Calculated properties

## Zr7W6O30 (zirconium tungsten oxide) (space group P3)
BLYP results
calculated energy gap: 0.00 eV

## intermetallic PdNiSn2 (space group P4mm)
GGA-PBEsol results
density of states N(E) averaged over approximately EF ± 0.2 eV: 0.367 states/eV per atom
average Fermi velocity: 6.248 10⁵ m/s

## auric chloride (space group P21/c), +4.5% shear strain between [001] and [010]
rev-vdW-DF2 results
calculated min. direct gap: 1.112 eV

## ordered AuTe0.25Se0.25S1.5 (space group P1), on the lattice of Ag4TeSeS6
HSE results
onset of the high-absorption region (α ≥ 10/μm): 2.139 eV
R at 589 nm: 34.42 %
refractive index at 589 nm: 3.791
imaginary refractive index (589 nm): 0.410
refractive index at 193 nm: 2.110
imaginary refractive index (193 nm): 1.923

## C12H24P2Te2 (space group P-1)
DFT-LDA results
remark: doubtful: the cells may differ in a second way, such as a distortion that only some of them made, so their differences needn't come from the stated change
calculated energy gap: 0.00 eV

## Li2SiTe3 (space group Imm2)
r²SCAN results
remark: doubtful: the cell is unstable against strain in DFT
Hill shear modulus: 8.45 GPa
isotropic Young's modulus in the Voigt–Reuss–Hill (VRH) scheme: 22.85 GPa
ν (Hill average): 0.351
polycrystalline longitudinal sound velocity: 3.045 km/s
polycrystalline transverse sound velocity: 1.458 km/s
θD from elastic constants: 157.9 K

## CuCdAlSe3 (copper cadmium aluminum selenide) (space group Cm)
AM05 results
calculated min. direct gap: 0.330 eV

## CoNi3Al2 (space group P4mm)
MACE-MPA-0 (machine-learned potential) results
bulk elastic modulus: 157 GPa

## NiTe2O6F2 (space group P-3), on the lattice of PtTe2O6F2
rev-vdW-DF2 results
largest on-site spin moment: 1.491 Bohr magnetons

## Mo15Sn2Se19 (space group R-3c), -1% biaxial strain in the (0001) plane
mBEEF results
calculated energy gap: 0.00 eV

## Sc2NbB6 (scandium niobium boride) (space group P6/mmm), +1.8% shear strain between [11-20] and [1-100]
SCAN+rVV10 results
density of states N(E) averaged over approximately EF ± 0.2 eV: 0.176 states/eV per atom
strain energy Es: 2.555 meV atom⁻¹
tangential stress: 4.804 GPa

## Cs3Rb2CuBiSb (space group R3m)
HSE results
remark: doubtful
hole conductivity effective mass (directional harmonic mean): 1.099 mₑ

## intermetallic TiW2Al2 (space group P4/mbm)
r²SCAN+SOC results
calculated energy gap: 0.00 eV

## Ta2NbReSe8 (tantalum niobium rhenium selenide) (space group Pmm2)
r²SCAN-L results
density of states N(E) averaged over approximately EF ± 0.4 eV: 0.388 states/eV per atom

## Nb5MoSi2 (niobium molybdenum silicide) (space group P-4m2)
DFT-LDA results
remark: doubtful: it includes the strain energy of another functional's geometry
enthalpy of formation: -0.43 eV per atom

## intermetallic ZnY2Pd3 (space group P4/mmm), +2% biaxial strain in the (001) plane, other dimensions held
LAK results
remark: doubtful: the k-mesh, or the interpolation on it, may be too coarse
density of states N(E) averaged over approximately EF ± 0.2 eV: 0.470 states/eV per atom

## layered perovskite Sr2MoO4 (space group I4/mmm), +1.2% shear strain between [110] and [001]
r²SCAN results
density of states N(E) averaged over approximately EF ± 0.2 eV: 0.336 states/eV per atom
strain energy Es: 0.404 meV atom⁻¹
tangential stress: 0.765 GPa

## MnPt3Se8 (manganese platinum selenide) (space group C2/m)
rSCAN results
density of states N(E) averaged over approximately EF ± 0.4 eV: 0.220 states/eV per atom
spin polarization near EF: 36.74 %
largest on-site spin moment: 3.532 Bohr magnetons

## CuAgSb2O4 (space group Pmn21)
r²SCAN results
enthalpy of formation: -0.87 eV per atom

## CsHgNO3Cl2 (space group P63/mmc)
SG4 results
remark: doubtful: it relaxed to a cell whose proportions differ from the given one's by over 8%
calculated min. direct gap: 2.810 eV
experiment: band gap 3.1 eV

## TiSn3S8 (titanium tin sulfide) (space group P3m1)
HSE06+D3(BJ) results
calculated min. direct gap: 1.520 eV

## intermetallic Ti2Al3Pt3 (space group R-3m)
PET-OMat-S (machine-learned potential) results
bulk elastic modulus: 152 GPa

## SnS (space group P21/m)
r²SCAN+rVV10 results
hole conductivity effective mass (directional harmonic mean): 0.161 mₑ
experiment: SnS (orthorhombic, Pnma): hole mass 0.95 m_e (density-of-states)

## intermetallic Zr2AgAuIn4 (space group Amm2)
MACE-MPA-0 (machine-learned potential) results
lowest optical-branch frequency at the BZ center (negative for an imaginary mode): 11.90 cm⁻¹

## 10H-zinc monosulfide, +2.25% shear strain between [11-20] and [1-100]
HSE results
calculated energy gap: 3.36 eV
experiment: unstrained ZnS (sphalerite, F-43m): band gap 3.54 eV (298 K)

## Li2InGaSe2Te2 (space group C2)
PET-OMAD-S+D3(BJ) (machine-learned potential) results
cell volume per atom: 26.0 A^3/atom

## intermetallic CoCuAg (space group I4mm), at 8 GPa
GGA-PBEsol results
density of states N(E) averaged over approximately EF ± 0.2 eV: 0.983 states/eV per atom
average Fermi velocity: 3.021 10⁵ m/s
spin polarization near EF: -71.05 %
largest on-site spin moment: 1.607 Bohr magnetons

## intermetallic Ir2ZnAl (space group Pm-3m)
r²SCAN results
energy per atom referenced to the Fm-3m atomic arrangement: -7.101 meV atom⁻¹

## Ca2SbH (space group P4/nmm)
GGA-PBEsol results
lowest optical-branch frequency at the BZ center (negative for an imaginary mode): 69.98 cm⁻¹

## GeH3BCl5PSn (space group P21/m), at 1 GPa
DFT-LDA results
remark: doubtful
hole conductivity effective mass (directional harmonic mean): 2.057 mₑ

## Au2InGaTe4 (space group I-42m)
SCAN+rVV10 results
cell volume per atom: 30.4 A^3/atom

## Mg2Y3Sn (space group P-3m1)
DFT-LDA results
density of states N(E) averaged over approximately EF ± 0.2 eV: 0.778 states/eV per atom